Task: estimate the DFT-LDA result for Ni3Si (space group Pm-3m).
Answer: cell volume per atom 10.1 Å³ per atom

Task: estimate the AM05 result for α-CdSO4.
Answer: cell volume per atom 12.6 Å³ per atom
In the lab, it shows a volume of 12.12 Å³/atom (diffraction).

Q: What does DFT-LDA give for TiRh (space group P4/mmm)?
A: The cell volume per atom is 14.1 Å³ per atom.
As measured, it has a volume of 14.60 Å³/atom (diffraction).

Task: estimate the revPBE+D3 result for zircon-type YCrO4 (remark: D3 may have made this false).
Answer: cell volume per atom 13.5 Å³ per atom
In the lab, YCrO4 (I41/amd) shows a volume of 13.17 Å³/atom (diffraction).

Q: What does BLYP give for fcc Ca?
A: The cell volume per atom is 42.5 Å³ per atom.
As measured, it has a volume of 43.34 Å³/atom (diffraction).

Task: estimate the r2SCAN+D4 result for cadmium ferrite (CdFe2O4).
Answer: cell volume per atom 11.7 Å³ per atom

Q: What does vdW-DF-cx give for Ba4Ga4SnSe12 (space group P-42_1c)?
A: The cell volume per atom is 28.5 Å³ per atom.
When Ba4Ga4SnSe12 (P-421c) is measured, the volume is 28.69 Å³/atom (153 K, diffraction).

Q: What does r2SCAN+rVV10 give for iridarsenite (IrAs2)?
A: The cell volume per atom is 17.5 Å³ per atom.
When IrAs2 (P21/c) is measured, the volume is 17.34 Å³/atom (diffraction).

Task: estimate the HSE06+D3 result for Ag5SbS4 (space group Cmc21).
Answer: cell volume per atom 19.8 Å³ per atom
Experiment gives it a volume of 21.06 Å³/atom (diffraction).

Task: estimate the HSE06 hybrid DFT result for Na2B8O13 (space group P2_1/c).
Answer: cell volume per atom 10.9 Å³ per atom
Measurements on Na2B8O13 (P21/c) find a volume of 10.47 Å³/atom (diffraction).

Q: What does r2SCAN meta-GGA give for Heusler Ru2MnSi?
A: The cell volume per atom is 12.8 Å³ per atom.

Task: estimate the MS2 result for Zn3In2S6 (space group P3m1).
Answer: cell volume per atom 21.4 Å³ per atom
Measurements on Zn3In2S6 (P3m1) find a volume of 22.29 Å³/atom (diffraction).

Q: What does B3LYP give for Sr2Bi2O5 (space group Pnma)?
A: The cell volume per atom is 20.3 Å³ per atom.

Q: What does BLYP give for cubic AlP?
A: The cell volume per atom is 21.5 Å³ per atom.

Task: estimate the BLYP result for α-LiZnPO4.
Answer: cell volume per atom 12.8 Å³ per atom
In experiments on it, the volume is 12.02 Å³/atom (diffraction).

Q: What does DFT (PBE) give for Sc5Sn3 (space group P6_3/mcm)?
A: The cell volume per atom is 23.6 Å³ per atom.
In experiments on Sc5Sn3 (P63/mcm), the volume is 22.85 Å³/atom (diffraction).